Simulation summary

formula; space group; system; theory; remark; result; observed
chalcopyrite-type CuN2P; -; -; DFT (r2SCAN); -; formation enthalpy -0.27 eV per atom; -
orthorhombic ScTi; Pbcm; -; r2SCAN+rVV10; -; "shear modulus G 42 GPa; E-modulus 105 GPa"; -
monoclinic Cd16Hg8Mg8OSe31; Cm; -; HSEsol; -; volume per atom 27.1 Å^3/atom; -
Ag2ZnSiO4; Pc; interstitial Cu; the study of a defect (r2SCAN, against HSE06's band edges); -; "defect formation energy E_f (E_F at midgap, most favorable chemical potentials) 1.57 eV; mid-gap formation enthalpy ΔH_f of the Cu interstitial (Δμ_Cu = 0 relative to the element) 0.40 eV"; -
monoclinic Ge16Hf15Mg; Cm; -; DFT (r2SCAN); -; "shear modulus G 64 GPa; E-modulus 164 GPa"; -
cryolite-type sodium hexafluoronickelate(III); -; -; r2SCAN+rVV10; -; magnetization M 0.00 μB/atom; -
tetragonal AlInP2; P-4m2; silicon substitutional on phosphorus; the study of a defect (r2SCAN, against HSE06's band edges); -; defect formation energy E_f (E_F at midgap, most favorable chemical potentials) 1.23 eV; -
orthorhombic AlCa3Sb3; Pnma; -; hybrid DFT (HSE06); -; computed lowest direct bandgap 0.77 eV; band gap 0.65 eV
YCuOSe; P4/nmm; (001) surface; DFT (r2SCAN); may be polar; surface energy 1.63 J m-2; -
Y4Ru4O13F; Imm2; -; DFT (r2SCAN); -; "largest atomic magnetic moment 1.16 μ_B; magnetisation μ_0M 0.00 T; ferromagnetic stabilization energy relative to the lowest competing magnetic order -48.3 meV per magnetic atom"; -
tetragonal BLiO4Si; I-4; -; r2SCAN+rVV10; -; B_0 109 GPa; -
(21-34) rhombohedral MoO6Sr3 surface; R-3; -; DFT (r2SCAN); -; surface energy 0.77 J m-2; -
orthorhombic BGaO4Pb; Pnma; -; hybrid DFT (HSE06); -; computed energy band gap 4.51 eV; -
(100) B1 lanthanum phosphide surface; -; -; DFT (r2SCAN); -; E_vac − E_VBM 3.83 eV; -
(111) cubic IrZn3 surface; Pm-3m; -; DFT (r2SCAN); -; E_vac − E_F 4.78 eV; -
monoclinic AgCu16Hg8S8Si7Te24; Cm; -; r2SCAN+rVV10; -; "shear modulus G 20 GPa; E-modulus 53 GPa"; -
chalcopyrite AgInSe2; I-42d; -; r2SCAN+rVV10; -; volume per atom 27.6 Å^3/atom; volume 27.00 Å³/atom (diffraction)
rhombohedral HfO56Y16Zr15; R-3m; -; DFT (r2SCAN); -; "density ρ 5.56 g/cm^3; formation energy ΔE_cp relative to the most competing phases 53 meV per atom; cohesive energy per atom 7.37 eV per atom"; -
trigonal CdMgSSe; P3m1; -; r2SCAN+rVV10; -; "shear modulus G 17 GPa; E-modulus 45 GPa"; -
Sc2MoO6; P321; -; r2SCAN+U; -; "effective hole mass m_h* along the direction of largest mass 8.09 m0; splitting between the top two valence bands at the VBM 0.12 eV; minimum splitting between the top two valence bands near the VBM 0.00 eV; splitting between the spin-up and spin-down valence band maxima 0.00 eV"; -
monoclinic CdCu2S2Se2Si; C2; -; r2SCAN+rVV10; -; "conduction-band density of states effective mass 0.17 m0; m*_DOS,h 1.58 m0; minimum interband spacing to the next-higher band over near-edge electron states 0.83 eV; minimum directional electron effective mass 0.17 m0; heaviest principal electron mass 0.19 m0; energy separation between the CBM and the opposite-spin conduction band edge 0.00 eV"; -
(310) cubic RhTa3 surface; Pm-3n; -; DFT (PBEsol); -; surface energy 3.14 J m-2; -
Sr3P2; R-3; -; hybrid DFT (HSE06); -; "computed lowest direct bandgap 1.84 eV; computed electronic band gap E_g with SOC included 1.67 eV; density ρ 3.01 g/cm^3; formation energy ΔE_cp relative to the most competing phases 17 meV per atom"; Sr3P2 (phase not stated): density 2.68 g/cm³
monoclinic C6Cl2N4S2; P21/c; phosphorus substitutional on sulfur; the study of a defect (r2SCAN+rVV10, against HSE06's band edges); -; defect formation energy E_f (E_F at midgap, most favorable chemical potentials) 2.99 eV; -
(100) spinel zinc gallate surface; Fd-3m; -; DFT (PBEsol); may be polar; surface energy 1.69 J m-2; -
(113) orthorhombic AlSi3Ti2 surface; Amm2; -; r2SCAN+rVV10; -; surface energy 1.93 J m-2; -
orthorhombic Bi6In2Sr5; Pbam; -; r2SCAN+rVV10; -; formation enthalpy -0.86 eV per atom; -
Er4RuHg; F-43m; -; r2SCAN+rVV10; -; B_0 74 GPa; -
rhombohedral cadmium metastannate; -; -; r2SCAN+rVV10; -; computed energy band gap 1.78 eV; band gap 3.07 eV (ilmenite)
(101) orthorhombic Cu2HgS2SnTe2 surface; Fmm2; -; r2SCAN+rVV10; -; surface energy 0.46 J m-2; -
AgCd2InS4; I-42m; -; hybrid DFT (HSE06); -; volume per atom 25.1 Å^3/atom; -
Al4SiC4; P63mc; interstitial Zn; the study of a defect in HSE06 (with r2SCAN's lattice and size correction); -; "donor level below the CBM (HSE06) 0.18 eV; distance of the deepest charge transition level from the closer band edge, calculated with HSE06 0.54 eV"; -